Computed values

Ba6SnPb2Ge3 in C2, monoclinic
functional: r2SCAN
average bond length from Sn to its 2 closest atoms: 2.826 Å
average bond length from Pb to its 2 closest atoms: 2.914 Å

Sb2Se2Te in R-3m, +3% shear strain between [11-20] and [0001]
functional: HSE06+D3
average nearest-neighbor distance: 2.847 Å
minimum first-shell coordination distance d_min of Se: 2.780 Å
longest center-to-vertex distance in the Se coordination polyhedron: 2.791 Å

Sc3As2Bi in P-3m1
functional: MACE-MPA-0 (machine-learned potential)
remark: without LO-TO splitting
highest optical phonon frequency at Γ: 236 cm⁻¹

sphalerite zinc telluride
functional: LDA
volume: 26.6 A^3/atom
measured: volume = 28.08 Å³/atom (diffraction)

K4HClBr2 in P2/m, monoclinic
functional: SevenNet-0 (machine-learned potential)
volume: 33.4 A^3/atom

InSb3Se2Te4 in R3m, rhombohedral
functional: rVV10
frequency of the lowest Γ-point optical mode (negative values denote imaginary frequencies): 18.58 cm⁻¹

LiTaPtZn in F-43m, cubic
functional: PBEsol
remark: without LO-TO splitting
highest optical phonon frequency at Γ: 424 cm⁻¹

Hf2Co in I4/mcm
functional: HSE06
volume: 17.9 A^3/atom

CdHe2SnF6 in Fm-3m, cubic
functional: WC
calculated direct band gap: 3.937 eV

ZrTa2N in P4/nmm, tetragonal
functional: PBEsol
volume: 15.1 A^3/atom

YScIn2N4 in P4mm, tetragonal, biaxial ε_∥ = -1%, (001) plane
functional: SevenNet-l3i5+D3(BJ) (machine-learned potential)
remark: without LO-TO splitting
highest optical phonon frequency at Γ: 581 cm⁻¹

La4Cu3Ge in Pmm2, orthorhombic
functional: PBEsol
electronic density of states near the Fermi level (within about 0.2 eV): 1.103 states/eV per atom

TiPdNiSi in F-43m, cubic
functional: r2SCAN
volume: 13.3 A^3/atom

GaAl3AsSb3 in R3m, rhombohedral
functional: HSE06
volume: 27.6 A^3/atom

KLaTi2O6 in Imm2, orthorhombic
functional: PBEsol
average electron effective mass: 0.86 mₑ

Na2YLiI5Br in P1, triclinic
functional: HSE06
calculated electronic band gap: 4.41 eV

RuPtCuAl in Pmmm, orthorhombic
functional: r2SCAN
calculated density: 12.07 g/cm3
average nearest-neighbor distance: 2.584 Å
lattice parameter a: 3.126 Å
lattice parameter b: 4.115 Å
cell length c: 4.135 Å
⟨d_NN⟩ (Ru site, 12-fold coordination): 2.698 Å

HgZn4SeTe4 in Cm, monoclinic
functional: r2SCAN
m_h* (harmonic average over directions): 0.411 mₑ

Ni4PtAl5 in P4/mmm, tetragonal
functional: WC
electronic density of states near the Fermi level (within about 0.2 eV): 0.398 states/eV per atom

ferroelectric orthorhombic hafnium(IV) oxide
functional: r2SCAN
frequency of the lowest Γ-point optical mode (negative values denote imaginary frequencies): 122.0 cm⁻¹
directionally averaged lattice thermal conductivity κ_L at room temperature: 11.26 W m-1 K-1
Tr(κ_L)/3 at room temperature with zero isotopic mass variance: 11.30 W m-1 K-1
measured: HfO2 (phase not stated): thermal conductivity = 1.7 W/(m K) (298 K, typical insulator ceramic, specific gravity 9.0)

ZnAl2SiN4 in I-42m, tetragonal
functional: BEEF-vdW
calculated direct band gap: 3.783 eV

PdIrGe in P6_3mc, hexagonal
functional: r2SCAN
electronic density of states near the Fermi level (within about 0.2 eV): 0.398 states/eV per atom
Drude plasma energy ħω_p averaged over directions: 5.649 eV
Drude plasma frequency for light polarized in the basal plane: 6.226 eV
ħω_p,c: 4.265 eV
bulk resistivity × MFP, directional mean: 12.20 10⁻¹⁶ Ω m²
ab-plane ρ × λ: 10.07 10⁻¹⁶ Ω m²

Cs2CaCd2S4 in C2/m
functional: r2SCAN
static ε_r: 10.7

BaMgAg2V2O8 in P-3, trigonal, +0.75% [1-100] uniaxial strain
functional: HSE06
remark: without LO-TO splitting
highest optical phonon frequency at Γ: 911 cm⁻¹

KRb3Br2Cl2F4 in Amm2, orthorhombic
functional: SG4
average electron effective mass: 1.31 mₑ

Ag3ScIn2Se6 in C2/m
functional: PBEsol
formation energy from the elements: -0.49 eV atom⁻¹

BiNbO4 in P2/c
functional: LDA
calculated electronic band gap: 2.17 eV
measured: BiNbO4 (phase not stated): band gap = 2.6 eV

Nb4Se3S5 in Cm, monoclinic
functional: HSE06+D3(BJ)
formation energy from the elements: -1.11 eV atom⁻¹

La2Y2TeSe3At4 in Cm, monoclinic
functional: r2SCAN+D3(BJ)-ATM
volume: 38.3 A^3/atom

VTaNbIr in F-43m, cubic, with the lattice vectors of TiTaNbIr
functional: HSE06
electronic density of states near the Fermi level (within about 0.2 eV): 0.192 states/eV per atom

Y2Mn3FeAl4C2 in Fmmm, orthorhombic
functional: PBEsol+DMFT
largest paramagnetic-state d-shell local moment at long times: 0.895 μ_B
largest instantaneous d-shell moment m_inst: 2.060 μ_B
ratio of the quasiparticle effective mass to the band mass: 1.917

Li3SbSe2S2 in Fmm2, orthorhombic
functional: LDA
ΔE_mix vs. I-42m Li3SbS4 and I-42m Li3SbSe4: 1.785 meV/atom